Calculated properties

HSE run on LiCs2NF6 in Fm-3m, at 9 GPa finished: lattice constant a = 8.068 Å, mass per unit volume = 5.069 g/cm^3, mean distance to the closest neighbouring atom = 2.059 Å, shortest N–neighbor distance in the first coordination shell = 1.807 Å, maximum first-shell N–neighbour separation r_max = 1.807 Å, ΔV/V = -14.18 %
r²SCAN run on Zn5MgO6 in C222, -1.6% biaxial strain in the (010) plane finished: lattice constant a = 4.484 Å, lattice parameter b = 14.00 Å, unit cell dimension c = 4.495 Å, mass per unit volume = 5.262 g/cm^3, mean distance to the closest neighbouring atom = 1.965 Å, shortest O–neighbor distance in the first coordination shell = 1.955 Å
r²SCAN run on TiCaSeO6 in P312 finished: lattice constant a = 5.006 Å, unit cell dimension c = 5.002 Å, mass per unit volume = 4.021 g/cm^3, mean distance to the closest neighbouring atom = 1.886 Å
r2SCAN+D3(BJ) run on C6H10S6 in C2, at 6 GPa finished: lattice constant a = 14.15 Å, lattice parameter b = 5.052 Å, unit cell dimension c = 6.520 Å, mass per unit volume = 2.013 g/cm^3, mean distance to the closest neighbouring atom = 1.287 Å
GGA-PBEsol run on VTiO4 in Pmc21 finished: lattice constant a = 3.780 Å, lattice parameter b = 8.711 Å, unit cell dimension c = 5.829 Å, mass per unit volume = 2.817 g/cm^3, mean distance to the closest neighbouring atom = 1.818 Å, shortest V–neighbor distance in the first coordination shell = 1.745 Å
r²SCAN run on Sn8GeSi7 in P-4 finished: lattice constant a = 6.008 Å, unit cell dimension c = 12.01 Å, mass per unit volume = 4.669 g/cm^3, mean distance to the closest neighbouring atom = 2.527 Å
r²SCAN run on Sn2MoZrS8 in C2/m finished: lattice constant a = 12.62 Å, lattice parameter b = 7.410 Å, unit cell dimension c = 7.133 Å, mass per unit volume = 4.049 g/cm^3, mean distance to the closest neighbouring atom = 2.491 Å, lattice angle β of the conventional cell = 123.1 °
HSE06+D3 run on C7H16F3NO3S in P-1 finished: lattice constant a = 7.682 Å, lattice parameter b = 8.615 Å, unit cell dimension c = 8.814 Å, mass per unit volume = 1.433 g/cm^3, mean distance to the closest neighbouring atom = 1.161 Å, shortest S–neighbor distance in the first coordination shell = 1.429 Å [experimental value: a = 7.907, b = 8.817, c = 8.921 Å (single crystal, 173 K, single-crystal X-ray diffraction, on the paper's own axes)]